Calculated properties

RbPrSe2(10-11) [R-3m] covered by Ta5Si3(110) [I4/mcm] was studied in r2SCAN+rVV10 (remark: this method failed a lab check: work of separation), where its ideal work of separation equals 1.25 J/m2. Xe(100) [Fm-3m] covered by MgO(100) [Fm-3m] was studied in r2SCAN+rVV10, where its ideal work of separation equals 0.191 J/m2, its shortest film–substrate distance equals 3.36 Å and its interface dipole potential equals 0.385 eV. Within r2SCAN, Na in Cu at 550 K is found to have a free energy change per solute atom on segregation from the bulk to grain boundaries of -0.758 eV, a minimum segregation energy of -0.889 eV and a volume change per dissolved impurity atom of 7.10 Å^3. Within r2SCAN+rVV10 with HSE06 band edges, Nb2AlC(0001) [P63/mmc]/InGaAs2(100) [P-4m2] [zincblende (110)] (remark: this method failed a lab check: a barrier's change between two metals on one substrate) is found to have an electron barrier height of -0.248 eV and a hole barrier height of 0.807 eV. Within r2SCAN, AlGa6La2 (P-3m1, no. 164) is found to have a D_calc of 6.50 g/cm3, an energy relative to the most stable decomposition products of 34 meV atom⁻¹, a cohesive energy of the solid of 3.74 eV atom⁻¹ and a total density of states (TDOS) at EF of 0.27 per eV per atom. Within HSE06 with r2SCAN's spin-orbit shift, GeBi2Te4 on SnSe2 is found to have a theoretical Eg(SnSe2) of 1.45 eV. Within r2SCAN+rVV10 with HSE06 band edges, YGa2(0001) [P6/mmm]/Ge2As2Te5(0001) [P-3m1], lattice match 2 (remark: this method failed a lab check: a barrier's change between two metals on one substrate) is found to have an electron barrier height of -0.160 eV and a hole barrier height of 0.611 eV. Within r2SCAN, Sr deposited on GaAs(001) is found to have a specific interfacial energy of -2.94 J/m2. Within r2SCAN+rVV10, SiO2(100) [P41212] covered by RbErO2(10-14) [R-3m] is found to have a shortest film–substrate distance of 1.60 Å and an interface dipole potential of -1.79 eV. Within r2SCAN+rVV10, Sc2S3(111) [Fddd] covered by Ni3Sn4(001) [C2/m] (remark: this method failed a lab check: work of separation) is found to have an ideal work of separation of 0.855 J/m2. the junction between GaAsSb (Sb content 43.75%) and AlAs0.125P0.4375Sb0.4375, (001) orientation, at the in-plane lattice constant of GaAs was studied in HSE06 + SOC, where its conduction band offset ΔEc (positive if lower in GaAs0.5625Sb0.4375) equals -0.204 eV, its valence band offset ΔEv (positive if lower in AlAs0.125P0.4375Sb0.4375) equals 0.552 eV, its theoretical Eg(GaAs0.5625Sb0.4375) equals 0.866 eV and its theoretical Eg(AlAs0.125P0.4375Sb0.4375) equals 1.21 eV. In experiments on PbBi2Nb2O9 (I4/mmm), the volume is 13.78 Å³/atom (diffraction). Within r2SCAN, PbBi2Nb2O9 (lead bismuth niobate) (I4/mmm, no. 139) is found to have an atomic volume of 13.5 Å^3/atom. the CdP2(100) [Pna21]/TaON(100) [P21/c] interface was studied in r2SCAN+rVV10 with HSE06 band edges, where its valence band offset ΔEv (positive if lower in TaON) equals 2.55 eV and its conduction band offset ΔEc (positive if lower in TaON) equals 1.59 eV. the junction between InGaAs (In content 37.5%) and GaAs, (110) orientation, at the in-plane lattice constant of GaAs was studied in HSE06 + SOC, where its conduction band offset ΔEc (positive if lower in In0.375Ga0.625As) equals 0.241 eV, its valence band offset ΔEv (positive if lower in GaAs) equals 0.193 eV, its theoretical Eg(In0.375Ga0.625As) equals 0.871 eV and its theoretical Eg(GaAs) equals 1.30 eV. Within r2SCAN+rVV10, KCl(100) [Fm-3m] covered by YSb(100) [Fm-3m], lattice match 2 is found to have a shortest film–substrate distance of 2.93 Å and an interface dipole potential of 1.48 eV. Within r2SCAN+rVV10 with HSE06 band edges, ML WS2 contacted by Bi(01-12) (remark: this method failed a lab check: a barrier's change between two contacts, against spectra) is found to have an electron barrier height of 0.533 eV and a hole barrier height of 1.53 eV.